{"compound": "WC-type tungsten mononitride", "system": "-1.5% biaxial strain in the (11-20) plane", "method": "CHGNet 0.3.0 (machine-learned potential)", "E(ε) − E(0) [meV atom⁻¹]": 5.241, "⟨σ∥⟩ (tension positive) [GPa]": -5.566}
{"compound": "cubic barium metaplumbate", "space_group": "#221", "method": "DFT (PBE)", "remark": "doubtful", "density of states within about 0.2 eV of the Fermi energy [states/eV per atom]": 0.122}
{"compound": "indium(III) telluride", "system": "two-dimensional crystal, +0.75% biaxial strain in its plane", "method": "WC", "calculated VBM–CBM gap [eV]": 0.00}
{"compound": "alpha-Ti", "space_group": "P63/mmc", "experiment": "volume = 17.64 Å³/atom (diffraction)", "method": "rev-vdW-DF2", "V/N [A^3/atom]": 17.1}